Calculated properties

We ran GGA-PBEsol on ZrRuCoGa (space group P42/mmc) and found that its DOS within ~0.4 eV of E_F is 0.389 states/eV per atom and its energy per atom referenced to the F-43m atomic arrangement is 2.231 meV per atom.
When CrRu2ZnGa (space group Pmmn) is calculated with r2SCAN meta-GGA, the total magnetic moment per atom is 0.26 μB/atom.
When Na2TiN2 (space group P-3m1) (on the lattice of Cu2TiN2) is calculated with r2SCAN meta-GGA (remark: doubtful: the result may have an error that comes from the set-up or the analysis), the C44 is 57.71 GPa.
When TiSi2-type TiGe2 (-0.5% biaxial strain in the (010) plane) is calculated with mBEEF, the DOS within ~0.2 eV of E_F is 0.342 states/eV per atom.
When Y2Ni6AlTl3 (space group C2/m) is calculated with vdW-DF-C09, the DOS within ~0.4 eV of E_F is 0.878 states/eV per atom.
When HfSiGe2O8 (space group C2/m) (C2/m order with 33% unlike pairs) is calculated with GGA-PBEsol, the total energy with respect to the C2/m configuration with 67% unlike-atom pairs is 36.70 meV per atom.
When Ni2AuZn (space group I4/mmm) (-1.5% biaxial strain in the (001) plane) is calculated with PBEsol+DMFT, the long-time d-shell moment in the paramagnet (maximum over sites) is 0.192 μB, the highest instantaneous on-site magnetic moment of the d electrons is 0.969 μB and the quasiparticle mass renormalization is 1.835.
We ran PBE0 on Na2AgBiS4 (space group I-4) and found that its theoretical band gap is 1.97 eV.
When ZnInAsSe (space group R3m) (+3% biaxial strain in the (0001) plane) is calculated with r2SCAN meta-GGA, the mean atomic volume is 26.9 Å3/atom.
When Sc8Mn3SnN2 (space group Amm2) is calculated with r2SCAN meta-GGA, the total magnetic moment per atom is 0.59 μB/atom.
When TlC4O2F2 (space group P-1) is calculated with HSE06 hybrid DFT (remark: doubtful: it relaxed to a cell whose proportions differ from the given one's by over 8%), the theoretical band gap is 4.45 eV.
When Mg3ZnGa2P2N8 (space group P1) is calculated with r2SCAN meta-GGA, the m_e* is 0.32 m0.
When Ba2Mg6In (space group P-3m1) is calculated with PET-OMat-S (machine-learned potential), the mean atomic volume is 30.7 Å3/atom.
We ran r²SCAN+D3(BJ)-ATM on C4H10N2O4 (space group Pccn) (-2% biaxial strain in the (010) plane) and found that its ΔE vs. the undeformed cell is 0.615 meV per atom and its half-trace of the in-plane stress tensor (compression negative) is -0.615 GPa.
We ran MACE-MPA-0 (machine-learned potential) on Ti2P2O9 (space group P2_1/c) (-0.8% uniaxial strain along [010]) and found that its mean atomic volume is 16.1 Å3/atom. In experiments on unstrained Ti2P2O9 (P-1), the volume is 14.88 Å³/atom (diffraction).
When Li2BeSi (space group F-43m) is calculated with mTASK, the m_e* is 0.43 m0.
We ran OFR2 on K2ZrTiO6 (space group Cm) and found that its theoretical smallest valence-to-conduction band gap at the same k-point is 2.551 eV.
When SrZrSbPO8 (space group Cm) is calculated with HSE06 hybrid DFT, the mean atomic volume is 15.3 Å3/atom.
When dolomite-type CdMgC2O6 (space group R-3) is calculated with r2SCAN meta-GGA (remark: doubtful), the hole eff. mass (directional harmonic avg.) is 2.742 m0.
When Mg2HgZnS4 (space group Cm) is calculated with GGA-PBEsol, the mean atomic volume is 22.3 Å3/atom.
When Pt8Ag (space group I4/mmm) is calculated with GGA-PBEsol, the mean atomic volume is 15.3 Å3/atom.
We ran SevenNet-l3i5 (machine-learned potential) on Mo5W4Al (space group P4/mmm) and found that its compression modulus is 245 GPa.
We ran GGA-PBEsol on FeNi5 (space group Cmmm) (+4.5% uniaxial strain along [001]) and found that its mean atomic volume is 10.7 Å3/atom.
We ran HSE06 hybrid DFT on Zn2PN3 (space group Cmce) and found that its theoretical band gap is 2.95 eV. As measured, Zn2PN3 (Cmc21) has a band gap of 3.8 eV (powder, 295 K, diffuse reflectance).